Simulation summary

We ran SevenNet-0 (machine-learned potential) on Ca2ScSbO6 (Fm-3m) and found that its average volume per atom is 13.0 Å^3/atom.
When KSeO2F (potassium fluoroselenite) (P2_1/m) is calculated with r2SCAN, the directionally averaged hole effective mass (harmonic mean) is 3.001 m_e.
When ZrPdPtTl (F-43m) is calculated with RPA@r2SCAN, the enthalpy of formation is -0.62 eV/atom.
When Ca3FeRuO8 (R3m) is calculated with r2SCAN, the average volume per atom is 12.9 Å^3/atom.
When Ba3CdO4 (Cmmm) is calculated with LDA, the θ_D from the mean sound velocity is 259.1 K.
When Y2Pd12BiP (I4/mmm) is calculated with r2SCAN, the average volume per atom is 16.8 Å^3/atom.
We ran HSE06 on Ag2CdSiS2Se2 (C2) (-1.6% biaxial strain in the (001) plane) and found that its computed VBM–CBM gap is 1.78 eV.
When Hf2Mn4Al3 (P-3m1) (no spin) is calculated with PBEsol, the unit-cell parameter a is 4.265 Å, the length of lattice vector c is 7.849 Å, the ρ is 8.831 g cm⁻³ and the average nearest-neighbor distance ⟨d_NN⟩ is 2.453 Å.
We ran PBEsol+DMFT on 1T-Nb2CS2 ([1-100]–[0001] shear strain: +2.25%) and found that its max. long-lived d moment (PM state) is 0.052 Bohr magnetons, its largest equal-time local magnetic moment of any d shell is 1.660 Bohr magnetons and its ratio of the quasiparticle effective mass to the band mass is 1.049.
When GeSi5 (R32) is calculated with PBEsol, the single-crystal elastic constant C33 is 203.6 GPa, the single-crystal elastic constant C44 is 46.03 GPa, the polycrystalline Poisson's ratio ν (Hill average) is 0.231, the Vickers hardness predicted by an empirical model is 8.879 GPa, the v_L (polycrystal) is 7.652 km s⁻¹ and the transverse wave speed c_T in a polycrystalline solid is 4.524 km s⁻¹.
When NbCo3NiAg (Cc) is calculated with MACE-MPA-0 (machine-learned potential), the bulk modulus K is 202 GPa.
We ran PBEsol on Nb3MoAl4 (Pmm2) and found that its average volume per atom is 16.5 Å^3/atom.
When MnFe3Al2 (Cmmm) (pressure: 8 GPa) is calculated with vdW-DF2, the net magnetization is 0.23 Bohr magnetons per atom.
We ran PET-MAD-S 1.6 (machine-learned potential) on Mo3Ru3Ga2 (R3m) ((0001) plane strained biaxially by +1%) and found that its average volume per atom is 14.6 Å^3/atom.
We ran GFN1-xTB (tight binding) on Ga2Al2NP3 (Cm) and found that its lowest zone-center optical phonon frequency (negative if imaginary) is 79.75 1/cm.
We ran HSE12s on Ta2NbRe4 (C2/m) and found that its density of states within about 0.2 eV of the Fermi energy is 0.430 states/eV per atom.
We ran r2SCAN+D3(BJ) on C10H4O2Se4 (P-1) (on the lattice of C10H4O2S4) and found that its directionally averaged hole effective mass (harmonic mean) is 1.823 m_e.
When VCrB2 (Amm2) is calculated with LDA, the density of states within about 0.2 eV of the Fermi energy is 0.562 states/eV per atom and the average Fermi velocity is 3.458 10⁵ m/s.
When WCrSi4C6 (P3m1) ((0001) plane strained biaxially by +2.4%) is calculated with r2SCAN+SOC, the density of states within about 0.4 eV of the Fermi energy is 0.181 states/eV per atom, the largest local spin magnetic moment μ_spin is 2.240 Bohr magnetons and the largest magnitude of the atomic orbital moment μ_L is 0.015 Bohr magnetons.
We ran r2SCAN on Co2AgCu3Al2 (R3m) and found that its enthalpy of formation is -0.05 eV/atom.
We ran rev-vdW-DF2 on In5SbTe9 (P31m) and found that its density of states within about 0.4 eV of the Fermi energy is 0.428 states/eV per atom.
When Ta2Ag (Fmmm) is calculated with OFR2, the density of states within about 0.2 eV of the Fermi energy is 0.675 states/eV per atom and the average Fermi velocity is 4.436 10⁵ m/s.
When β-oxygen (O) is calculated with vdW-DF-C09, the net magnetization is 1.00 Bohr magnetons per atom.
When KUCuS3 (Cmcm) (+1.5% uniaxial deformation along [001], cell otherwise fixed) is calculated with r2SCAN, the net magnetization is 0.33 Bohr magnetons per atom.
We ran r2SCAN on Y5CoHg4 (P4/mmm) (pressure: 1 GPa) and found that its net magnetization is 0.07 Bohr magnetons per atom.
When RaP2O6 (P-31m) is calculated with r2SCAN (remark: doubtful), the directionally averaged hole effective mass (harmonic mean) is 2.819 m_e.
We ran SevenNet-0 (machine-learned potential) on CoPtAg2Al4 (P4mm) and found that its enthalpy of formation is -0.46 eV/atom.
When LaMgGa4 (P6/mmm) is calculated with vdW-DF-cx (remark: doubtful), the density of states within about 0.2 eV of the Fermi energy is 0.393 states/eV per atom.
When Nb2CoCu (I4/mmm) (-3% axial strain in the [110] direction) is calculated with SG4, the computed VBM–CBM gap is 0.00 eV.
We ran LDA on L12 TiPd3 (-1.2% axial strain in the [111] direction) and found that its average volume per atom is 14.0 Å^3/atom. When unstrained TiPd3 (Pm-3m) is measured, the volume is 13.94 Å³/atom (diffraction).
When NiAl3 (Pmmm) (+0.8% biaxial strain in the (001) plane) is calculated with EAM (force field), the E_strained − E_unstrained is 0.745 meV per atom and the half-trace of the in-plane stress tensor (compression negative) is 1.093 GPa.
When Ta2VWC3 (Cm) is calculated with r2SCAN, the ρ is 12.93 g cm⁻³, the average nearest-neighbor distance ⟨d_NN⟩ is 2.091 Å, the unit-cell parameter a is 10.28 Å, the unit-cell parameter b is 3.083 Å, the length of lattice vector c is 5.266 Å and the β angle of the conventional unit cell is 103.3 deg.